Calculations on SnPbCd2Br4I4 [#2] with mTASK yield a calculated E_gap of 3.29 eV.
Calculations on Zr2CS MAX phase [#194] with PBEsol yield a calculated E_gap of 0.00 eV. Experiment gives it a band gap of 0 eV (211 MAX phase, hexagonal, metallic, no gap).
With LDA, we obtain for a (110)-oriented NbRuNiAl surface [#216] (film 4.3 angstroms in thickness) a calculated E_gap of 0.00 eV.
With HSE06, we obtain for CdMn2Br6 [#162] a calculated E_gap of 3.95 eV.